First-principles data

In (indium) (I4/mmm, tetragonal)
functional: WC+SOC
density of states within about 0.4 eV of the Fermi energy: 0.467 states/eV per atom

NbHfSTe3 (P3m1, trigonal), keeping the NbReSTe3 lattice
functional: vdW-DF-cx
calculated electronic band gap: 0.00 eV

PtCuSn2 (P-3m1, trigonal)
functional: WC
bulk modulus B: 112 GPa

Ge2NF (Aem2, orthorhombic), at 1.5 GPa
functional: PBE0@PBE
calculated electronic band gap: 1.68 eV

Pt4ZrSe10 (P-3m1, trigonal)
functional: PBE+D3(BJ)
ΔHf: -0.57 eV atom⁻¹

LiNaO (I4/mmm, tetragonal)
functional: MACE-MPA-0+D3(BJ) (machine-learned potential)
ΔHf: -1.54 eV atom⁻¹

TiMoSSe3 (P3m1, trigonal), -2% equibiaxial strain in (0001)
functional: PBE+D3(BJ)
strain perpendicular to the (0001) plane: 1.005 %

Re2Fe3C (P41212)
functional: PBE
net magnetization: 0.00 μ_B/atom

SnGe6C (P3m1, trigonal)
functional: PET-MAD-S 1.6 (machine-learned potential)
atomic volume: 21.1 Å3/atom

K2PdF4 (potassium tetrafluoropalladate(II)) (I4/mmm, tetragonal), -1% equibiaxial strain in (001)
functional: PBEsol
density of states within about 0.2 eV of the Fermi energy: 0.247 states/eV per atom

GaSb (I-4m2), -1.5% uniaxial strain along [110]
functional: RPBE
density of states within about 0.2 eV of the Fermi energy: 0.426 states/eV per atom
average electron speed at the Fermi level: 11.25 10⁵ m/s
axial stress under uniaxial loading (tensile positive): -1.350 GPa

MgNi (Pm-3m, cubic)
functional: PBE
density of states within about 0.2 eV of the Fermi energy: 0.645 states/eV per atom
average electron speed at the Fermi level: 4.776 10⁵ m/s
polarization-averaged intraband plasma energy: 6.071 eV
mean ρ0 × λ over crystal directions: 7.670 10⁻¹⁶ Ω m²

CdCl2 (cadmium(II) chloride) (R-3m, rhombohedral), +4.5% equibiaxial strain in (0001)
functional: HSE06@PBE
calculated direct band gap: 4.368 eV
observed: unstrained CdCl2 (R-3m): band gap 6.4 eV (single crystal, near-normal-incidence reflectance)

rock-salt AlAs (Fm-3m), -1.5% biaxial strain in the (001) plane
functional: GFN1-xTB (tight binding)
atomic volume: 16.1 Å3/atom
observed: unstrained AlAs (F-43m): volume 22.67 Å³/atom (diffraction)

CaCdGe (P-62m, hexagonal)
functional: AM05
remark: doubtful
density of states within about 0.2 eV of the Fermi energy: 0.099 states/eV per atom

Pt2Si (P-62m)
functional: LDA+SOC
calculated electronic band gap: 0.00 eV

NaCrWS4 (P2/m, monoclinic)
functional: PBE
net magnetization: 0.24 μ_B/atom

TaVSe5 (I4mm, tetragonal)
functional: PBE+U
density of states within about 0.2 eV of the Fermi energy: 0.552 states/eV per atom
spin polarization ratio near the Fermi energy: 46.39 %
largest single-site spin moment (m_max): 1.852 μ_B

NiCu (Fdd2, orthorhombic)
functional: MEAM (force field)
atomic volume: 11.4 Å3/atom

SrBi2O4, freestanding sheet, in-plane εxx = εyy = -0.75%
functional: HSE06@PBE
ionisation energy: 5.83 eV

cubic lead titanium oxide, Pmmm initial structure
functional: PBE+U
vt (polycrystal): 3.387 km s⁻¹
Debye temperature from elastic wave velocities: 482.8 K
observed: PbTiO3 (P4mm): Debye temperature 337 K (polycrystal, calorimetric, specific heat)

MgGeN2 (R3m)
functional: PBEsol
polycrystalline shear modulus in the Voigt-Reuss-Hill approximation: 69.97 GPa
E_Hill: 179.8 GPa
c11: 260.9 GPa
c12: 94.61 GPa
c13: 59.97 GPa

Zr2Cd (I4/mmm, tetragonal)
functional: r2SCAN
remark: doubtful: it includes the strain energy of another functional's geometry
ΔHf: -0.13 eV atom⁻¹

Ir2CoPtAl4 (Cmmm, orthorhombic)
functional: MACE-MPA-0 (machine-learned potential)
polycrystalline shear modulus in the Voigt-Reuss-Hill approximation: 77.18 GPa
E_Hill: 207.2 GPa
νH: 0.343
longitudinal acoustic velocity (polycrystalline average): 5.283 km s⁻¹
vt (polycrystal): 2.586 km s⁻¹
Debye temperature from elastic wave velocities: 363.8 K